First-principles data

When RbK2LaCl6 (R3, #146) is calculated with MACE-MPA-0 (machine-learned potential), the volume is 37.4 A^3/atom. When BaCa2Zn3O3S3 (R3, #146) is calculated with PBEsol, the volume is 18.0 A^3/atom. We ran PET-MAD-S 1.6+D3(BJ) (machine-learned potential) on ordered Hg0.75Zn0.25Se0.25S0.25Te0.5 (Amm2, #38) and found that its volume is 29.2 A^3/atom. When ordered Sc0.5In0.25Al0.25N (C2/m, #12) is calculated with PET-MAD-S 1.6 (machine-learned potential), the volume is 10.9 A^3/atom. When YIrAl (P-62m, #189) is calculated with HSE06, the volume is 19.0 A^3/atom. When ordered ZrMoAl0.75Ga0.25 (Amm2, #38) (-2.4% biaxial strain in the (001) plane) is calculated with r2SCAN, the volume is 17.6 A^3/atom. When Mg3TaIr4 (P4/mmm, #123) is calculated with r2SCAN, the volume is 15.0 A^3/atom. When Zr3AlC (Pm-3m) is calculated with HSE06, the volume is 18.2 A^3/atom. We ran PBEsol on Al5N2P2As (Imm2, #44) and found that its volume is 16.0 A^3/atom. We ran PBEsol on ZrZnGe2 (P4/nmm, #129) and found that its volume is 16.7 A^3/atom. We ran vdW-DF3-opt2 on TaNb5N3 (Cm, #8) and found that its volume is 13.4 A^3/atom. We ran LDA on Sn6SiC (P3m1, #156) and found that its volume is 26.5 A^3/atom. We ran PET-OMat-S (machine-learned potential) on HfPdZn2 (F-43m, #216) and found that its volume is 16.2 A^3/atom. When LuAlB2O6 (R-3, #148) is calculated with r2SCAN, the volume is 9.5 A^3/atom. When LaZn2HgSi (Fmm2) is calculated with SevenNet-0 (machine-learned potential) (remark: doubtful: it relaxed to a cell whose proportions differ from the given one's by over 8%), the volume is 21.1 A^3/atom. When PbAt2 (P63mc) (+1.2% uniaxial strain along [11-20]) is calculated with LDA, the volume is 41.7 A^3/atom. We ran PET-OMAD-S (machine-learned potential) on ZnHgTi2O6 (R3) (+2.4% uniaxial strain along [0001]) and found that its volume is 11.2 A^3/atom. We ran r2SCAN+D3(BJ)-ATM on Ca3WO6 (P21/c) (+1.2% biaxial strain in the (100) plane) and found that its volume is 12.9 A^3/atom. As measured, unstrained Ca3WO6 (P21/c) has a volume of 12.91 Å³/atom (diffraction). We ran PET-OMat-S (machine-learned potential) on Fe2CoPt3 (P2/m, #10) and found that its volume is 13.8 A^3/atom. We ran LDA on β-Ga2Se3 (+1.5% biaxial strain in the (010) plane) and found that its volume is 24.0 A^3/atom. When unstrained Ga2Se3 (Cc) is measured, the volume is 24.56 Å³/atom (diffraction). We ran rMS-RPBEl on Y3N2 (C2/m, #12) and found that its volume is 18.6 A^3/atom. We ran PBEsol on Pt2Pd2CoNi3 (C2/m) and found that its volume is 12.8 A^3/atom. We ran PBEsol on alpha-Ga4GeO8 and found that its volume is 10.9 A^3/atom. In experiments on it, the volume is 10.84 Å³/atom (diffraction). When TiCrRu4Ir2 (Cmmm) is calculated with PBEsol, the volume is 13.5 A^3/atom.